Simulation summary

monoclinic Al2GeSiO7 (Cm), (010)-oriented surface, 7.8 Å slab by HSE06@PBE -> electron affinity 4.03 eV
rock salt zinc oxide (Fm-3m), (001)-oriented surface, 6.5 Å slab by PBE -> electron affinity 4.53 eV [expt.: ZnO (wurtzite, P63mc): electron affinity 4.35 eV]
germanium dioxide, (001)-cut slab, approximately 7 Å thick, with Ti on the outermost Ge sites by PBE -> electron affinity 3.89 eV
indium monosulfide, neutral vacant indium site in a sheet, calculated in a cell of 36 atoms by HSE06 -> electron affinity 6.22 eV
trigonal K2Pb2Si2O7 (P-3), (10-10)-oriented surface, 9.9 Å slab by HSE06+D3(BJ) -> electron affinity 1.13 eV
reidite (zirconium silicate) (I4_1/a), (001)-oriented surface, 5.3 Å slab by LDA -> electron affinity 3.72 eV
rhombohedral SbGaSe2Te (R3m), 2D sheet, 1-layer by PBE+D3(BJ) (remark: doubtful) -> electron affinity 4.29 eV
tetragonal KMgBi (P4/nmm), (100)-oriented surface, 9.7 Å slab by HSE06@PBE -> electron affinity 2.71 eV
α-germanium selenide (Pnma), 2D sheet, 2-layer by PBE0@PBE -> electron affinity 3.03 eV [expt.: GeSe (Pnma): electron affinity 4.27 eV (ionisation energy less the band gap)]
FeOCl-type hafnium nitride chloride, 2D sheet, 2-layer by optB88-vdW -> electron affinity 4.34 eV
HgTe (F-43m), (110) surface, 13.8 Å film by MS2 -> electron affinity 4.54 eV [expt.: HgTe (F-43m): electron affinity 5.5 eV]
marcasite lithium superoxide (Pnnm), (001)-oriented surface, 5.3 Å slab by PBE -> electron affinity 4.26 eV
rhombohedral LuScNi2Sb2 (R3m), (11-20)-oriented surface, 8.6 Å slab by PBE -> electron affinity 3.57 eV
tetragonal ordered CdSe0.4Te0.6 (I-4m2), (100)-oriented surface, 9.0 Å slab by PBEsol+D3 -> electron affinity 3.98 eV
magnesium oxide, (001)-cut slab, film thickness ~8 Å by PBE -> electron affinity 1.48 eV
zinc blende indium nitride, (110)-oriented surface, 8.8 Å slab by PBE+D3(BJ) -> electron affinity 4.71 eV [expt.: InN (P63mc): electron affinity 5.7 eV]
T2-MgAl2C2, (10-11)-oriented surface, 7.9 Å slab by r2SCAN -> electron affinity 1.91 eV
MgZnSe2 (R3m), (11-20) surface, 8.2 Å film by WC -> electron affinity 3.75 eV
chalcopyrite zinc tin phosphide, (110)-oriented surface, 3.9 Å slab by LDA -> electron affinity 4.49 eV [expt.: ZnSnP2 (chalcopyrite, I-42d): electron affinity 4.25 eV]
sphalerite-type cadmium selenide, (110)-oriented surface, 6.4 Å slab by PBEsol -> electron affinity 4.15 eV [expt.: CdSe (P63mc): electron affinity 4.95 eV (approximate value)]
rhombohedral ordered InSe0.5S0.5 (R3m), 2D sheet, 1-layer by RPBE+D3 (remark: doubtful) -> electron affinity 4.16 eV
BaSrHf2O6 (I-42m), (100) surface, 11.6 Å film by PBE -> electron affinity 2.09 eV
monoclinic YSc5N6 (C2/m), (100)-oriented surface, 9.6 Å slab by LDA -> electron affinity 3.40 eV
diamond-cubic germanium, (001)-oriented surface, 5.7 Å layer with hydrogen surface passivation by revPBE+D3(BJ) -> electron affinity 2.97 eV